α-cristobalite germanium oxide (space group P41212), (001) surface, film 7.3 angstroms in thickness / HSE03 / calculated direct band gap 3.498 eV [experiment: bulk GeO2 (rutile, P42/mnm): band gap 4.68 eV (10 K, optical absorption)]
L12 AlCu3 / DFT (PBEsol) / density 7.519 g/cm³ / average distance from each atom to its closest neighbor 2.571 Å / lattice parameter a 3.636 Å / mean Al–neighbor distance (12 nearest neighbors) 2.571 Å / mean Cu–neighbor distance (12 nearest neighbors) 2.571 Å
NaBiSSe (space group Pmn21) / PBE+D3(BJ) (remark: doubtful) / direction-averaged hole mass m_h (harmonic mean) 0.617 mₑ
CaH2O2 (space group P-3m1) / MACE-MPA-0+D3(BJ) (machine-learned potential) / E_f -2.11 eV atom⁻¹ [experiment: formation enthalpy -235.8 kcal/mol (portlandite, 298 K)]
TlGaTeS (space group R3m) / PBEsol+D3(BJ)-ATM / E_f -0.20 eV atom⁻¹
TiNb (space group I41/amd), (110) surface, 4.6 Å film / DFT (PBEsol) / surface energy 2.04 J m-2
Sn3SeTe2 (space group P-3m1), (10-10) surface, film 15.1 angstroms in thickness / HSE06@PBE / calculated bandgap 0.27 eV
HfZrNi2Al2 (space group P-62m), neutral Ni vacancy (site 3 of 3), 36-atom cell / DFT (PBEsol) / density of states N(E) averaged over approximately E_F ± 0.4 eV 0.556 states/eV per atom
HfMoP2 (space group Imm2), (010) surface, film 5.1 angstroms in thickness / PET-MAD-S 1.6 (machine-learned potential) / surface energy 2.52 J m-2
TaNb (space group P21/m) / PET-OMAD-S (machine-learned potential) / minimum optical phonon frequency ω_min at the Γ point (imaginary modes negative) 75.80 cm^-1
VOBr (vanadium(III) oxybromide) (space group Pmmn), 2D sheet, 1 monolayer / PBE+D3(BJ) / cleaving energy 0.29 J m-2
Ti2Cu (space group I4/mmm), Hf atom occupying a Ti lattice site, 1 in every 18 substituted / r2SCAN meta-GGA / substitution energy E_sub 0.08 eV
FeSi-type ruthenium monosilicide, (001) surface, film 9.5 angstroms in thickness / DFT (PBE) / surface energy 2.11 J m-2
TiMoN (space group I41md) / DFT (PBEsol) / density of states N(E) averaged over approximately E_F ± 0.2 eV 0.813 states/eV per atom
Hf2CN (space group C2/m), (010) surface, film 4.9 angstroms in thickness / r2SCAN meta-GGA (remark: doubtful: it includes the strain energy of another functional's geometry) / surface energy 3.64 J m-2
Ga5N3As2 (space group Cm) / DFT (PBE) / calculated bandgap 0.00 eV
marcasite-type cobalt ditelluride, (001) surface, film 9.8 angstroms in thickness / DFT (PBEsol) / calculated bandgap 0.00 eV [experiment: bulk CoTe2 (Pnnm): band gap 0 eV (a metal, no gap)]
LiCuO (space group C2/m), neutral O vacancy defect (next to 3 Cu and 1 Li), 24-atom host supercell / HSE06 hybrid DFT / calculated maximum bandgap in the neighbourhood of the Fermi energy 2.504 eV / calculated electronic gap between occupied and empty levels 2.504 eV
InAlN2 (space group R-3m) / r²SCAN+D4 / atomic volume 10.3 Å³/atom
InGa2Al3Sb6 (space group C2), (100) surface, film 13.3 angstroms in thickness / DFT (PBE) / surface energy 0.51 J m-2
MgZnSe2 (space group R3m) / HSE06 hybrid DFT / calculated bandgap 2.81 eV
Si2CGe (space group P3m1), (11-20) surface, film 6.8 angstroms in thickness / DFT (PBEsol) / EA 4.40 eV
HfTiN2 (space group P4/mmm) / DFT (PBEsol) / lattice parameter a 3.096 Å / lattice constant c 4.368 Å
Fe2Ni (space group C2/m), (100) surface, 18.4 Å film / DFT (PBEsol) / work function 5.03 eV
Ba5SrPbSnO2 (space group P4/mmm) / SevenNet-0+D3(BJ) (machine-learned potential) / θ_D from elastic constants 182.7 K
chalcopyrite silver indium diselenide (space group I-42d), (110) surface, film 10.7 angstroms in thickness / r2SCAN meta-GGA / surface energy 0.35 J m-2
MgZnO2 (space group P3m1), neutral Mg vacancy defect (site 3 of 3), 36-atom simulation cell, with respect to the elemental phases / DFT (PBEsol) / energy of formation 8.45 eV
Sc2GeSiO7 (space group Cm) / rSCAN / electron effective mass 2.14 mₑ
matlockite (PbFCl) (space group P4/nmm), S atom occupying a Cl lattice site, 1 in every 8 substituted / PBE0@PBE / calculated maximum bandgap in the neighbourhood of the Fermi energy 2.255 eV / calculated electronic gap between occupied and empty levels 2.192 eV / net spin magnetization integrated over the cell 1 Bohr magnetons / largest atomic spin magnetic moment 0.429 Bohr magnetons [experiment: undoped PbFCl (P4/nmm): optical gap 4.59 eV (single crystal, transmission edge)]
Ta3Al5 (space group Pmmm), (010) biaxial strain, ε_∥ = +1.2% / r2SCAN meta-GGA / density of states N(E) averaged over approximately E_F ± 0.4 eV 0.436 states/eV per atom
Ti3Nb2N5 (space group C2/m), C substituting for N (site 3 of 3), 1 in 15 / vdW-DF-cx (remark: doubtful: it includes the strain energy of another functional's geometry) / substitution energy E_sub 1.87 eV
TaP (tantalum phosphide) (space group I41md) / PET-MAD-S 1.6 (machine-learned potential) / bulk modulus B 170 GPa [experiment: bulk modulus 225 GPa (synchrotron XRD in a diamond anvil cell)]